First-principles data

## K2As [R-3m, #166]
HSE results
calculated smallest direct gap: 0.67 eV
calculated electronic band gap Eg with SOC included: 0.46 eV

## Ba2ZrWO6 [I4/mmm, #139]
r2SCAN+U results
calculated smallest direct gap: 0.79 eV
calculated electronic band gap Eg with SOC included: 0.61 eV

## S2O5F2 [P-421c, #114]
HSE results
calculated smallest direct gap: 8.07 eV
calculated electronic band gap Eg with SOC included: 8.07 eV

## LiSrBi [Pnma, #62]
HSE results
calculated smallest direct gap: 1.05 eV
calculated electronic band gap Eg with SOC included: 0.48 eV
calculated min. direct gap (incl. SOC): 0.49 eV

## La5Ge3N9 [Aea2, #41]
HSE results
calculated smallest direct gap: 3.25 eV
calculated electronic band gap Eg with SOC included: 3.13 eV

## LuAgP2S6 [P-31c, #163]
HSE results
calculated smallest direct gap: 3.34 eV
calculated electronic band gap Eg with SOC included: 3.27 eV

## Ba2Sr2Sb2S [I4/mmm, #139]
HSE results
calculated smallest direct gap: 1.27 eV
calculated electronic band gap Eg with SOC included: 1.03 eV
calculated min. direct gap (incl. SOC): 1.07 eV

## triclinic (NH4)2Mo4O13
HSE results
calculated smallest direct gap: 4.65 eV
calculated electronic band gap Eg with SOC included: 4.59 eV

## Co(AsF6)2 [P-1, #2]
HSE results
calculated smallest direct gap: 5.24 eV

## Fe3OF5 [Pm]
r2SCAN+U results
calculated smallest direct gap: 0.53 eV

## MoTe2 [P63mc, #186]
HSE results
calculated smallest direct gap: 1.43 eV
calculated electronic band gap Eg with SOC included: 1.21 eV
calculated min. direct gap (incl. SOC): 1.21 eV
experimental value: MoTe2 (P63/mmc): smallest direct gap 1.06 eV (spectroscopic ellipsometry); MoTe2 (P63/mmc): band gap 0.94 eV (room-temperature photoluminescence)

## KLa(CO3)2 [C2/c, #15]
HSE results
calculated smallest direct gap: 6.21 eV
calculated electronic band gap Eg with SOC included: 6.21 eV